Calculated properties

[r²SCAN] Bi1 F1 Te1 (space group P63mc, hexagonal), (0001) in-plane biaxial strain of -2%: atomic volume = 27.5 Å³/atom
[HSE06] NaCl-type SnSe, +1.2% [110] uniaxial strain: atomic volume = 27.2 Å³/atom [experiment: unstrained SnSe (Fm-3m): volume 27.27 Å³/atom (diffraction)]